Computed values

Within r2SCAN meta-GGA, η-AuSn4 (space group Ccce) (+3.6% uniaxial strain along [100]) is found to have an electronic DOS in a window of about ±0.2 eV centered on the Fermi energy of 0.436 states/eV per atom and a σ_uniaxial (tensile > 0) of 1.933 GPa.
V6CrRu (space group Cmmm) (at 20 GPa) was studied in DFT-LDA, where its electronic DOS in a window of about ±0.2 eV centered on the Fermi energy equals 0.929 states/eV per atom.
Within vdW-DF2, Cu3PO4 (space group P-43m) is found to have an electronic DOS in a window of about ±0.2 eV centered on the Fermi energy of 0.257 states/eV per atom.
Within DFT (PBEsol), HfTaSi3C5 (space group Cm) is found to have an electronic DOS in a window of about ±0.2 eV centered on the Fermi energy of 0.206 states/eV per atom.
Within r2SCAN meta-GGA, CSi7 (space group P-4m2) (+3% uniaxial strain along [110], other dimensions held) is found to have an electronic DOS in a window of about ±0.2 eV centered on the Fermi energy of 0.021 states/eV per atom, an elastic strain energy of 9.067 meV/atom and a σ_uniaxial (tensile > 0) of 5.578 GPa.
Experiment gives unstrained Fe3Ga (Fm-3m) an ordered moment of 2.5 μB (for Fe). Within WC, L12 Fe3Ga (space group Pm-3m) (+1.5% uniaxial strain along [111]) is found to have an electronic DOS in a window of about ±0.2 eV centered on the Fermi energy of 0.481 states/eV per atom, an average Fermi velocity of 2.784 10⁵ m/s, a spin polarisation near the Fermi level of -29.13 % and a largest local magnetic moment (spin contribution) of 2.348 μB.
Mn2Al3Ga3 (space group P2/m) was studied in DFT-LDA, where its electronic DOS in a window of about ±0.2 eV centered on the Fermi energy equals 0.494 states/eV per atom, its spin polarisation near the Fermi level equals -12.91 % and its largest local magnetic moment (spin contribution) equals 1.652 μB.
PtNb2S6 (space group C2/m) (at 3 GPa) was studied in r²SCAN+D3(BJ), where its electronic DOS in a window of about ±0.2 eV centered on the Fermi energy equals 0.138 states/eV per atom.
TiAgGa (space group P63/mmc) was studied in r2SCAN meta-GGA, where its electronic DOS in a window of about ±0.2 eV centered on the Fermi energy equals 0.850 states/eV per atom, its VRH shear modulus G equals 55.88 GPa, its E_VRH equals 145.6 GPa, its single-crystal elastic constant C11 equals 226.1 GPa, its single-crystal elastic constant C12 equals 98.98 GPa and its single-crystal elastic constant C13 equals 75.17 GPa.
HfPt8 (space group I4/mmm) was studied in v2-sregTM, where its electronic DOS in a window of about ±0.2 eV centered on the Fermi energy equals 0.915 states/eV per atom.
Ti2Nb2MoNi (space group P4mm) was studied in DFT (PBEsol), where its electronic DOS in a window of about ±0.2 eV centered on the Fermi energy equals 1.071 states/eV per atom.
Within DFT (PBEsol), Hf2NbSi2Ge (space group Cmmm) (remark: doubtful) is found to have an electronic DOS in a window of about ±0.2 eV centered on the Fermi energy of 0.472 states/eV per atom.
Zr2Ru3NiSi2Ge (space group Amm2) was studied in HSEsol, where its electronic DOS in a window of about ±0.2 eV centered on the Fermi energy equals 0.419 states/eV per atom.
BaMgCu2P2 (space group P-3m1) (+1.5% biaxial strain in the (10-10) plane) was studied in v2-sregTM, where its electronic DOS in a window of about ±0.2 eV centered on the Fermi energy equals 0.126 states/eV per atom.
Within r2SCAN meta-GGA, VWFe4 (space group F-43m) is found to have an electronic DOS in a window of about ±0.2 eV centered on the Fermi energy of 0.657 states/eV per atom, a spin polarisation near the Fermi level of 9.48 %, a VRH shear modulus G of 114.9 GPa, an E_VRH of 288.2 GPa, a single-crystal elastic constant C11 of 330.6 GPa and a single-crystal elastic constant C12 of 127.5 GPa.
L10 TiRh (+3% uniaxial strain along [001]) was studied in r2SCAN meta-GGA (remark: doubtful: the average over energy may be far from the value at the Fermi level itself, and can even change the other way), where its electronic DOS in a window of about ±0.2 eV centered on the Fermi energy equals 1.128 states/eV per atom.
Hf2ReS3Se3 (space group Cm) was studied in r²SCAN+rVV10, where its electronic DOS in a window of about ±0.2 eV centered on the Fermi energy equals 0.170 states/eV per atom.
Ba2Au2Zn (space group C2/m) (+1.6% biaxial strain in the (001) plane) was studied in DFT (PBEsol), where its electronic DOS in a window of about ±0.2 eV centered on the Fermi energy equals 0.664 states/eV per atom, its elastic strain energy equals 2.315 meV/atom and its mean in-plane stress (negative in compression) equals 0.859 GPa.
Within MS-PBEl, Mg2AgAl (space group P63/mmc) (on the lattice of Mg2CuAl) is found to have an electronic DOS in a window of about ±0.2 eV centered on the Fermi energy of 0.285 states/eV per atom.
BaCu2SnGe (space group I4mm) (+2.4% biaxial strain in the (001) plane) was studied in mBEEF, where its electronic DOS in a window of about ±0.2 eV centered on the Fermi energy equals 0.414 states/eV per atom.
Within DFT (PBEsol), MnFe2CoNi (space group Fmm2) is found to have an electronic DOS in a window of about ±0.2 eV centered on the Fermi energy of 1.221 states/eV per atom, a spin polarisation near the Fermi level of 1.09 % and a largest local magnetic moment (spin contribution) of 2.282 μB.
Au2Ag3NiIn2 (space group Amm2) was studied in HSE06 hybrid DFT, where its electronic DOS in a window of about ±0.2 eV centered on the Fermi energy equals 0.295 states/eV per atom.
Within vdW-DF-cx, Al5N3P2 (space group I4/mmm) (on the lattice of Al5N3As2) is found to have an electronic DOS in a window of about ±0.2 eV centered on the Fermi energy of 0.210 states/eV per atom.
Sc5IrIn4 (space group P4/mmm) (+1% biaxial strain in the (001) plane) was studied in HSE06 hybrid DFT, where its electronic DOS in a window of about ±0.2 eV centered on the Fermi energy equals 0.386 states/eV per atom.